{"formula": "Cd4Zn2Se3S3", "sg": "Pc", "case": "2 + 2 superlattice", "xc": "DFT-PBEsol", "formation energy [eV per atom]": -0.61}
{"formula": "Mn-Co compound MnCo₃", "sg": "Pmm2", "xc": "PET-OMat-S (machine-learned potential)", "bulk modulus [GPa]": 144}
{"formula": "Ge₂NbSiC₂Sn₂", "sg": "P3m1", "case": "(1,1) superlattice", "xc": "DFT-PBEsol", "density of states within about 0.4 eV of the Fermi level [states/eV per atom]": 0.518}
{"formula": "GeBrI", "case": "sheet, 2L, θ = 180°, I atop I", "xc": "DFT-PBE", "remark": "doubtful", "electron affinity [eV]": 4.47}
{"formula": "CsKAl2F8", "sg": "P-4m2", "case": "2 + 2 superlattice", "xc": "DFT-PBEsol", "mean electron effective mass [electron masses]": 0.55}
{"formula": "PtSSe", "case": "sheet, parallel bilayer, Se-on-Se stacking", "xc": "DFT (LDA)", "remark": "doubtful", "electron affinity [eV]": 5.31}
{"formula": "cadmium oxide CdO", "sg": "Fm3̄m", "xc": "DFT-PBEsol", "lattice constant a [Å]": 4.690, "density [g/cm³]": 8.267, "mean distance to the nearest neighbour [Å]": 2.345, "mean distance from Cd to its 6 nearest neighbours [Å]": 2.345, "expt.": "a = 4.7 Å, density 8.2386 g/cm³ (monteponite, X-ray)"}
{"formula": "ordered GaSe₀.₅S₀.₅", "case": "sheet, two monolayers stacked with a 180° twist, sulfur above gallium", "xc": "PBE+D3(BJ)", "remark": "doubtful", "electron affinity [eV]": 3.73}
{"formula": "FeBr2", "case": "sheet", "xc": "rev-vdW-DF2", "density of states within about 0.2 eV of the Fermi level [states/eV per atom]": 0.941, "spin polarisation near the Fermi level [%]": -100, "largest spin moment on one atom [μB]": 3.452}
{"formula": "Ta₂Nb₂C₂TeS", "sg": "Pmn2₁", "case": "(2,2) superlattice", "xc": "DFT-PBE", "volume [Å³ per atom]": 15.0}
{"formula": "MoSeTe", "case": "sheet, two layers, parallel, Te over Se", "xc": "PBE+D3(BJ)", "remark": "doubtful", "electron affinity [eV]": 4.69}
{"formula": "B3 AlSb", "xc": "DFT-r2SCAN", "volume [Å³ per atom]": 29.5, "expt.": "volume 28.86 Å³/atom (diffraction)"}
{"formula": "SnGeSi₂O₈", "sg": "Pm", "case": "(2,2) superlattice", "xc": "DFT-PBEsol", "density [g/cm³]": 5.598, "mean distance to the nearest neighbour [Å]": 1.833, "lattice constant a [Å]": 8.754, "lattice constant b [Å]": 2.868, "lattice constant c [Å]": 8.875, "β of the conventional cell [°]": 90.17}
{"formula": "rubidium sodium lithium selenide RbNaLi₂Se₄", "sg": "P6̄m2", "case": "(3,3) superlattice", "xc": "PET-OMAD-S+D3(BJ) (machine-learned potential)", "volume [Å³ per atom]": 23.4}
{"formula": "SnPbGeSi", "sg": "P4̄m2", "case": "(2,2) superlattice", "xc": "SevenNet-0 (machine-learned potential)", "elastic constant C44 [GPa]": 14.28}
{"formula": "copper tantalum oxide CuTaO₃", "sg": "R3̄c", "xc": "SevenNet-0+D3(BJ) (machine-learned potential)", "formation energy [eV per atom]": -2.03}
{"formula": "wurtzite ZnTe", "sg": "P6₃mc", "xc": "DFT-PBE", "lattice constant a [Å]": 4.360, "lattice constant c [Å]": 7.175, "density [g/cm³]": 5.426, "mean distance to the nearest neighbour [Å]": 2.675, "mean distance from Zn to its 4 nearest neighbours [Å]": 2.677, "expt.": "a = 4.31, c = 7.09 Å (hexagonal high-temperature form, high-temperature form, above 430 C); ZnTe (cubic, F-43m): density 5.636 g/cm³ (single crystal, 298 K)"}
{"formula": "Sb₂SSeI₂", "sg": "Pmn2₁", "xc": "PET-MAD-S 1.6+D3(BJ) (machine-learned potential)", "bulk modulus [GPa]": 20}
{"formula": "AlInMnNi", "sg": "P4/mmm", "case": "2 + 2 superlattice", "xc": "DFT-PBE", "formation energy [eV per atom]": -0.18}
{"formula": "lithium fluoride Li₂F", "sg": "P3̄m1", "xc": "AM05", "volume [Å³ per atom]": 12.3}
{"formula": "WTe2", "case": "sheet, two layers, turned 180°, Te over Te", "xc": "DFT (LDA)", "ionization potential [eV]": 4.96}
{"formula": "chalcopyrite CuGaS₂", "xc": "DFT-PBEsol", "hole mass (harmonic mean over directions) [m_e]": 0.281, "expt.": "hole mass 0.69 m_e (chalcopyrite)"}
{"formula": "ZnMnS2", "sg": "P3m1", "xc": "DFT-PBE", "largest spin moment on one atom [μB]": 4.337}
{"formula": "IrO2", "case": "sheet, two layers, parallel, O over O", "xc": "DFT (LDA)", "work function [eV]": 6.60}
{"formula": "titanium molybdenum carbide TiMoC", "sg": "P3m1", "xc": "DFT-PBEsol", "formation energy [eV per atom]": -0.51}
{"formula": "Ti2HfSiS8", "sg": "Pmmm", "case": "1 + 1 superlattice", "xc": "DFT-PBEsol", "mean distance from Si to its 6 nearest neighbours [Å]": 2.345}
{"formula": "BiSbSe₃", "case": "sheet, 2L, θ = 180°, Se atop Se", "xc": "PET-OMat-S+D3(BJ) (machine-learned potential)", "binding energy of the two layers [J/m²]": 0.184}
{"formula": "sodium silver gold oxide NaAgAu₂O₂", "sg": "Cmme", "case": "(1,1) superlattice", "xc": "DFT-PBE", "remark": "doubtful: it includes the strain energy of another functional's geometry", "formation energy [eV per atom]": -0.39}
{"formula": "B2 KCl", "sg": "Pm-3m", "xc": "DFT (LDA)", "longitudinal speed of sound in a polycrystal [km/s]": 4.430, "transverse speed of sound in a polycrystal [km/s]": 2.494, "elastic Debye temperature [K]": 286.5, "expt.": "KCl (phase not stated): Debye temperature 230 K (23 to 550 K, calorimetric, mean value fitted over temperature range); KCl (rock salt, Fm-3m): longitudinal speed of sound 3.933 km/s (295 K, Hill average from single-crystal elastic constants, ultrasonic pulse), transverse speed of sound 2.196 km/s (single crystal, 298 K, Hill average of single-crystal elastic constants, ultrasonic pulse)"}
{"formula": "Ta-Sn compound Ta₃Sn", "sg": "Pm3̄n", "xc": "DFT (LDA)", "remark": "doubtful", "density of states within about 0.4 eV of the Fermi level [states/eV per atom]": 0.919}
{"formula": "wurtzite GaN", "sg": "P6₃mc", "xc": "HSE06@PBE", "calculated band gap [eV]": 2.93, "expt.": "band gap 3.4 eV (hexagonal)"}
{"formula": "MgGeAsP", "sg": "P4̄", "case": "(2,2) superlattice", "xc": "DFT-PBE", "calculated band gap [eV]": 0.95}